Computed values

We ran r2SCAN on Al4Sn [I4/m] and found that its E_form is 0.19 eV per atom.
We ran optPBE-vdW on Bi3AsSe3Te3 [R3m] and found that its average volume per atom is 31.6 Å^3/atom.
We ran GFN1-xTB (tight binding) on HgPb3Se2Te2 [R-3m] and found that its C44 is 79.13 GPa, its VRH Poisson's ratio is 0.301, its longitudinal wave speed cL in a polycrystal is 3.841 km/s, its S-wave velocity of the polycrystalline material is 2.048 km/s and its Debye temperature from elastic wave velocities is 226.5 K.
We ran r²SCAN+SOC on Au5ScSi [P4/mmm] and found that its electronic density of states near the Fermi level (within about 0.2 eV) is 0.455 states/eV per atom.
When Cd6S3SeTe2 [P3m1] is calculated with PET-OMAD-S (machine-learned potential) (remark: without LO-TO splitting), the highest Γ-point phonon frequency is 287 cm^-1.
We ran SevenNet-l3i5 (machine-learned potential) on Mg6NPAs2 [Fm-3m] and found that its Hill-averaged shear modulus GH is 15.60 GPa, its E_Hill is 42.89 GPa, its C11 is 133.2 GPa, its C12 is 18.89 GPa, its C44 is 3.80 GPa and its VRH Poisson's ratio is 0.375.
When Pt3STe3Se2 [R3] is calculated with rVV10, the average volume per atom is 23.4 Å^3/atom.
As measured, BaCoO2 (P3121) has a volume of 16.62 Å³/atom (diffraction). We ran r2SCAN on BaCoO2 [Cmcm] and found that its average volume per atom is 16.2 Å^3/atom.
When Au2GaLaTi [I-4m2] is calculated with r2SCAN, the product of resistivity and electron mean free path along the c direction is 37.65 10⁻¹⁶ Ω m².
We ran LDA on Bi3SSb2 [P-3m1] and found that its average volume per atom is 28.6 Å^3/atom.
We ran HSE06 on Ag2BaMgO8V2 [P-3] (remark: without LO-TO splitting) and found that its highest Γ-point phonon frequency is 911 cm^-1.
When CSn7 [P-43m] (+4.5% shear strain between [001] and [110]) is calculated with HSE06, the electronic density of states near the Fermi level (within about 0.2 eV) is 0.183 states/eV per atom, the strain energy is 6.108 meV/atom and the shear stress component is 1.495 GPa.
When lutetium tantalate [Cmc2_1] is calculated with r2SCAN, the CBM effective mass is 1.63 m0.
When SnGe2S5Te [P1] (on the lattice of Hf2SnS5Te) is calculated with r²SCAN+D3(BJ), the lowest zone-center optical phonon frequency (negative if imaginary) is 75.36 cm^-1.
When SrScAgS3 [Cmcm] is calculated with evGW@r²SCAN, the calculated VBM–CBM gap is 3.28 eV.
When Ir4Ni [R-3m] (-3% biaxial strain in the (0001) plane, other dimensions held) is calculated with PET-OMat-S (machine-learned potential) (remark: without LO-TO splitting), the highest Γ-point phonon frequency is 279 cm^-1.
Measurements on unstrained SnS2 (4-layer polytype, P63mc) find a band gap of 2.22 eV (optical absorption). When 4H-tin disulfide [P6_3mc] (-3.6% uniaxial strain along [11-20]) is calculated with HSE06+D3(BJ), the calculated VBM–CBM gap is 1.90 eV.
We ran HSE06 on ordered Cd0.25Mg0.75Te0.25S0.25Se0.5 [Amm2] and found that its calculated VBM–CBM gap is 2.07 eV.
When BeLi2Se4Si [I-4] is calculated with r2SCAN, the E_form is -1.00 eV per atom.
We ran PBEsol+SOC on Cu2InMg3 [P4/mmm] and found that its electronic density of states near the Fermi level (within about 0.2 eV) is 0.300 states/eV per atom.
When NSZr2 [P6_3/mmc] is calculated with PBEsol, the lowest zone-center optical phonon frequency (negative if imaginary) is 105.7 cm^-1, the phonon-limited basal-plane resistivity at 300 K is 16.24 μΩ-cm, the phonon-limited resistivity along the c axis at 300 K is 37.71 μΩ-cm, the total EPC strength λ is 0.513 and the mean free path le of conduction electrons at 300 K is 6.075 nm.
We ran LDA on hexagonal indium nitride and found that its lowest zone-center optical phonon frequency (negative if imaginary) is 85.23 cm^-1.
When MoSi3W2Zr3 [Amm2] is calculated with optB86b-vdW, the average volume per atom is 16.7 Å^3/atom.
We ran WC on PdAg8 [I4/mmm] and found that its average volume per atom is 16.6 Å^3/atom.
We ran PBEsol on ordered BeMgS0.5Te1.5 [P-4m2] and found that its lowest zone-center optical phonon frequency (negative if imaginary) is 28.97 cm^-1, its mean high-frequency relative permittivity is 6.404, its direction-averaged n(0) is 2.531 and its optical anisotropy Δn (ne − no) is 0.008.
When Ba3Te6Ti2 [I4/mmm] is calculated with LDA (remark: doubtful: it includes the strain energy of another functional's geometry), the E_form is -1.19 eV per atom.
We ran r2SCAN on Cd2MgSe2Te [P3m1] and found that its E_form is -0.87 eV per atom.
When Lu4O4S3 [Amm2] is calculated with r2SCAN, the volumetric mass density is 8.174 g/cm^3, the average nearest-neighbor distance is 2.235 Å, the lattice constant a is 8.042 Å, the b lattice parameter is 3.678 Å, the cell length c is 11.81 Å and the ⟨d⟩ from the Lu site to its 4 NNs is 2.200 Å.
We ran PBEsol on ordered GaAs0.2Sb0.8 [Cm] and found that its E_form is -0.15 eV per atom.
We ran r²SCAN+rVV10 on ordered In0.5Ga0.5Se0.75Te0.25 [Cm] (+1% biaxial strain in the (100) plane) and found that its strain energy is 1.670 meV/atom and its mean in-plane stress σ∥ (positive = tensile) is 0.928 GPa.
We ran r²SCAN+D3(BJ) on Mg2SeI2 [P-3m1] (remark: without LO-TO splitting) and found that its highest Γ-point phonon frequency is 316 cm^-1.
In the lab, unstrained Ag2BaSe4Si (tetragonal, I-42m) shows a band gap of 1.83 eV. When Ag2BaSe4Si [I-42m] (+1.5% biaxial strain in the (001) plane, other dimensions held) is calculated with HSE06, the calculated VBM–CBM gap is 1.15 eV.